Formula  Space group  Case  Functional  Remark  Result  measured
GaBP2  P3m1  -  vdW-DF-C09  -  bulk modulus 106 GPa  -
Th2Sn  I4/mcm  -  DFT-PBEsol  -  volume 30.0 Å³ per atom  -
scandium tantalate  I41/a  +3.38% shear strain between [110] and [001]  DFT-PBE  -  hole mass (harmonic mean over directions) 1.810 m_e; energy relative to the unstrained cell 0.038 meV/atom; shear stress 0.011 GPa  -
Ge2InSbTe5  P-3m1  P-3m1 order with 33% unlike pairs  SevenNet-0 (machine-learned potential)  doubtful: it includes the strain energy of another functional's geometry  formation energy -0.18 eV per atom  -
Cs2PbGeI6  P4/mmm  at 3 GPa  DFT-PBE  -  calculated band gap 0.35 eV  -
tiemannite (mercury selenide)  -  on the lattice of CdSe  PBE0  doubtful: the run may have ended in a false, metastable or unconverged electronic or spin state  calculated band gap 0.66 eV  unstrained HgSe (F-43m): band gap = 0.0 eV (zero-gap material)
Mg4CdZnO6  P-3m1  -  SevenNet-0 (machine-learned potential)  -  shear modulus (Hill average) 67.95 GPa; Young's modulus (Hill average) 177.3 GPa; elastic constant C11 252.2 GPa; elastic constant C12 103.0 GPa; elastic constant C13 92.74 GPa; elastic constant C33 281.2 GPa  -
HfNbSn2Se8  Cm  on the lattice of HfNbSn2S8  PBE+D3(BJ)  -  mean distance to the nearest neighbour 2.613 Å; mean distance from the Se site to its 3 nearest neighbours 2.648 Å  -
Mn3Ag2Cu  P3m1  -  DFT-PBE  doubtful  volume 14.9 Å³ per atom  -
germanium difluoride  P212121  -  DFT-HSE06  -  calculated band gap 5.23 eV  -
MgSn2Zn3Se6  P31m  -  PET-OMat-S+D3(BJ) (machine-learned potential)  -  volume 27.5 Å³ per atom  -
lithium lanthanum tungstate  I-4  -  HSE06@PBE  -  calculated smallest direct gap 5.939 eV  -
LaAlPb  I41md  -  revTPSS  -  density of states within about 0.2 eV of the Fermi level 0.383 states/eV per atom  -
TiTaC2  P4/mmm  -  DFT-PBEsol  -  elastic Debye temperature 705.7 K  -
Li2SbNbO6  R-3  -  DFT-PBE  -  volume 11.0 Å³ per atom  -
ordered Sn0.75Ge0.25  C2/c  -  DFT-PBEsol  -  density of states within about 0.2 eV of the Fermi level 0.502 states/eV per atom  -
CrMoO6  P4212  -  MACE-MPA-0 (machine-learned potential)  -  volume 14.1 Å³ per atom  -
VTaNb2N4  P3m1  P3m1 order with 9% unlike pairs  DFT-r2SCAN  -  calculated band gap 0.00 eV  -
arsenic selenide  C2/m  -  DFT-HSE06  -  calculated smallest direct gap 1.113 eV  As2Se3 (phase not stated): smallest direct gap = 2.0 eV (single crystal, 300 K, optical absorption)
zinc blende cadmium sulphide  -  -0.75% uniaxial strain along [111]  PET-OMat-S (machine-learned potential)  without LO-TO splitting  highest zone-center phonon 218 cm⁻¹  CdS (F-43m): highest zone-centre phonon = 246 cm⁻¹ (film, 4.1 nm, 100 K, in situ resonant Raman)
CoNiSi  P3m1  -  MACE-MPA-0 (machine-learned potential)  -  formation energy -0.45 eV per atom  -
BaPd2PSb  P4mm  +2% biaxial strain in the (001) plane, other dimensions held  DFT-PBE  -  calculated band gap 0.00 eV  -
tungsten digermanide  I4/mmm  -  MS2  -  formation energy -0.04 eV per atom  -
NbMo3N4  C2/m  -  PET-MAD-S 1.6 (machine-learned potential)  without LO-TO splitting  highest zone-center phonon 560 cm⁻¹  -